Calculated properties

Within hybrid DFT (HSE06), CuO₈P₂SrZn (P-1, triclinic) is found to have a computed E_gap of 4.25 eV. Within DFT (r2SCAN), CuPbSe₃Tb (Pnma, orthorhombic) (remark: 4f levels left out) is found to have a computed E_gap of 1.52 eV. Al₂AsSb (P-4m2, tetragonal) was studied in GW (G₀W₀@r2SCAN), where its computed E_gap equals 1.62 eV. Within hybrid DFT (HSE06), Cu₃MnS₂Se₂ (C2, monoclinic) is found to have a computed E_gap of 0.00 eV. C₂S₂ScY₃ (P3m1, trigonal) was studied in hybrid DFT (HSE06), where its computed E_gap equals 0.62 eV. KSbO3 (R-3) was studied in GW (G₀W₀@r2SCAN), where its computed E_gap equals 5.58 eV. Bi₂InMg₂ (P2₁/m, monoclinic) was studied in r2SCAN+rVV10, where its computed E_gap equals 0.00 eV. Within hybrid DFT (HSE06), O₈P₂Ta (Pnma, orthorhombic) is found to have a computed E_gap of 1.07 eV. Within hybrid DFT (HSE06), C₉H₁₁Br₂NO₂ (P-1, triclinic) is found to have a computed E_gap of 4.08 eV. Ag2CuUCl8 (P2/m) was studied in r2SCAN+rVV10, where its computed E_gap equals 0.00 eV. Within hybrid DFT (HSE06), K₃Na₂P₃Sn (Cmce, orthorhombic) is found to have a computed E_gap of 1.83 eV. Mg2P2Se6 (R-3) was studied in hybrid DFT (HSE06), where its computed E_gap equals 3.01 eV. Ca₂Ga₄MnPt₃ (P-4m2, tetragonal) was studied in DFT (r2SCAN), where its computed E_gap equals 0.00 eV. O₄SrY₂ (Fd-3m, cubic) was studied in hybrid DFT (HSE06), where its computed E_gap equals 5.28 eV. In the lab, O4SrY2 (Pnma) shows a band gap of 6.1 eV (vacuum-ultraviolet reflectance). Within r2SCAN+rVV10, MgSn2As2 (R-3m) is found to have a computed E_gap of 0.00 eV. Within hybrid DFT (HSE06), HMnO₁₀P₃Rb (C2, monoclinic) is found to have a computed E_gap of 2.85 eV.